C20H14N2O8 (P-1): theory against experiment

Volume: calculated: optPBE-vdW 9.794 Å³/atom; r²SCAN+D4 9.457 Å³/atom; HSE06+D3(BJ) 9.78 Å³/atom; rVV10 9.53 Å³/atom; SevenNet-l3i5+D3(BJ) (machine-learned potential) 9.518 Å³/atom; r²SCAN+rVV10 9.26 Å³/atom; r²SCAN+D3(BJ) 9.4 Å³/atom | expt.: 9.84 Å³/atom (296 K, diffraction)